In5AlAs6 in Pmm2
functional: PET-OMAD-S (machine-learned potential)
Debye temperature from elastic constants: 244.7 K

ordered InAs0.75Sb0.25 in R3m, -0.5% equibiaxial strain in (0001)
functional: r²SCAN
remark: without LO-TO splitting
top zone-centre optical mode: 220 cm⁻¹

HfTiPd6Zn4 in I4/mmm
functional: r²SCAN+D3(BJ)
ΔE_f: -0.6 eV/atom

MgPt5 in Cmmm
functional: PBEsol
mean atomic volume: 15 A^3/atom

Sc2Zn3Ge in R-3m
functional: HSE06
lowest optical phonon frequency at Γ (imaginary shown as negative): 82.29 cm⁻¹

BeTe in P42/mnm
functional: r²SCAN+D4
mean atomic volume: 23 A^3/atom

Pb3CdS4 in C2/m
functional: PET-OMAD-S (machine-learned potential)
mean atomic volume: 24 A^3/atom

Sr2NI in P63/mmc, at 0.5 GPa
functional: r²SCAN
mean atomic volume: 27 A^3/atom
expt.: Sr2NI (R-3m) at ambient pressure: volume 26.69 Å³/atom (150 K, diffraction)